| Crystal | Symmetry | Case | observed | Functional | Remark | Calculated Eg [eV] |
|---|---|---|---|---|---|---|
| PtRh₃Al₄ | No. 229 | fixed PtNi₃Al₄ cell | - | GGA-PBEsol | - | 0.0 |
| ditantalum nitride | No. 162 | [11̄00] axis strained uniaxially by +1.2% | unstrained Ta2N (phase not stated): band gap = 0 eV (metallic, no gap) | HSE12 | - | 0.0 |
| Sr2MgO2I2 | C2/m | - | - | r2SCAN meta-GGA | - | 4.1 |
| ZrPt₇ | No. 225 | +3% strain along [111], no Poisson relaxation | - | GGA-PBEsol | - | 0.0 |
| BaNb₇O₉ | No. 123 | - | - | r2SCAN meta-GGA | - | 0.0 |
| indium disilicate | No. 227 | under +1.8% shear between [001] and [110] | - | HSE06 hybrid DFT | - | 3.8 |
| Ni₅PtAl₂ | No. 139 | - | - | r2SCAN meta-GGA | - | 0.0 |
| C₂H₄N₂O₂ | No. 14 | - | - | LAK | - | 4.0 |
| K2NbBr2I4 | I4/mmm | - | - | HSE06 hybrid DFT | doubtful: a missing or small moment may come from starting with too little spin, or none | 0.0 |
| BaCaMg₄As₄ | No. 65 | - | - | SCAN | - | 0.8 |
| trifluoroiodomethane | No. 36 | (010)-plane biaxial strain: +1.5%, cell clamped out of plane | - | PBEsol+D3 | - | 3.1 |
| Mn₂SeTe | No. 8 | - | Mn2SeTe (alloy, P63mc): band gap = 2.7 eV (film, UV-visible optical transmission) | HSE06 hybrid DFT | - | 2.4 |
| magnesium aluminate | No. 63 | biaxial ε∥ = +3.6%, (001) plane | - | HSE06 hybrid DFT | - | 6.3 |
| Fe₄CoPd₂Ni | No. 139 | biaxial ε∥ = -1.2%, (001) plane | - | HSE06 hybrid DFT | - | 0.0 |
| cubic potassium hexabromostannate | - | - | - | r2SCAN meta-GGA | - | 1.6 |
| HfTiPd₆ | No. 123 | - | - | GGA-PBEsol | - | 0.0 |
| Cd₄SnSTe₂Se₂ | No. 12 | - | - | r2SCAN meta-GGA | - | 0.0 |
| Si₂CP₄ | No. 41 | under +3.6% shear between [010] and [100] | - | HSE06 hybrid DFT | - | 0.5 |
| CaCu₂Si₂ | No. 139 | - | - | GGA-PBEsol | - | 0.0 |
| La₂BiTe | No. 67 | - | - | optB86b-vdW | - | 0.0 |
| sodium oxide | No. 194 | - | - | CAM-B3LYP | - | 4.3 |
| CuBiTe₂ | No. 122 | - | - | r2SCAN meta-GGA | doubtful: the gap is so narrow that the bands may be crossed or inverted | 0.1 |
| BaCaAg₂As₂ | No. 164 | - | - | sX-LDA | - | 0.3 |
| LuFeNO | No. 123 | ↑↑↓↓ spin order | - | HISS | doubtful: the cells may be in different spin or electronic states, so their differences needn't come from the stated change | 1.3 |